First-principles data

formula  symmetry  system  method  result  experiment
CaSeO3  P21/c  -  evGW@r2SCAN  calculated smallest direct gap 7.429 eV  -
Na3PuO4  Fmmm  +3.6% biaxial strain in the (001) plane  PBEsol+SOC  maximum site-projected spin moment 2.839 Bohr magnetons; maximum absolute m<sub>orb</sub> over all atomic sites 1.672 Bohr magnetons  -
V<sub>7</sub>Mo<sub>2</sub>  C2/m, No. 12  -  PET-OMat-S (machine-learned potential)  Hill-averaged shear modulus G<sub>H</sub> 26.53 GPa; Hill-averaged Young's modulus 75.97 GPa; Poisson's ratio (Voigt–Reuss–Hill average) 0.431; longitudinal wave velocity of the polycrystalline aggregate 5.508 km/s; polycrystalline shear wave velocity 1.912 km/s; θ<sub>D</sub> from the mean sound velocity 268.9 K  -
HfMn<sub>2</sub>As<sub>2</sub>  I4/mmm, No. 139  -  DFT (PBEsol)  incompressibility 183 GPa  -
Sc<sub>4</sub>AlSiNO<sub>8</sub>  P2<sub>1</sub>/c, No. 14  -  hybrid DFT (HSE06)  θ<sub>D</sub> from the mean sound velocity 669.0 K  -
W<sub>2</sub>Al<sub>3</sub>C<sub>5</sub>  R-3m, No. 166  -  DFT (r2SCAN)  calculated density 8.437 g/cm³; average nearest-neighbor distance ⟨d<sub>NN</sub>⟩ 2.118 Å; a 3.022 Å; unit cell dimension c 37.98 Å; average distance from the Al site to its 6 nearest neighbors 2.159 Å  -
ScZnAlSn  Pmmm, No. 47  -  DFT-LDA  average DOS within approximately ±0.2 eV of the Fermi level 0.405 states/eV per atom; average v<sub>F</sub> 6.334 10⁵ m/s; Hill-averaged shear modulus G<sub>H</sub> 48.72 GPa; Hill-averaged Young's modulus 123.2 GPa; Poisson's ratio (Voigt–Reuss–Hill average) 0.265; longitudinal wave velocity of the polycrystalline aggregate 5.031 km/s  -
C4H3Cl2NS  P21/c  -  HSE06+D3(BJ)  cell volume per atom 14.5 Å³ per atom  volume 15.05 Å³/atom (293 K, diffraction)
Sr6AsP2At3  C2/m  -2% uniaxial strain along [100]  DFT (PBEsol)  cell volume per atom 34.7 Å³ per atom  -
TlSe-type InGaTe2  I4/mcm  +3% uniaxial strain along [100]  DFT (PBEsol)  cell volume per atom 29.0 Å³ per atom  -
Hg2ZnSe2Te  I-4m2  -  DFT (PBEsol)  calculated density 7.342 g/cm³; average nearest-neighbor distance ⟨d<sub>NN</sub>⟩ 2.598 Å; a 4.301 Å; average distance from the Hg site to its 4 nearest neighbors 2.724 Å  -
LiCdI<sub>3</sub>  C2/m, No. 12  ε_[100] = +1.6%, uniaxial  HSE06+D3  maximum first-shell bond length around lithium 3.083 Å  -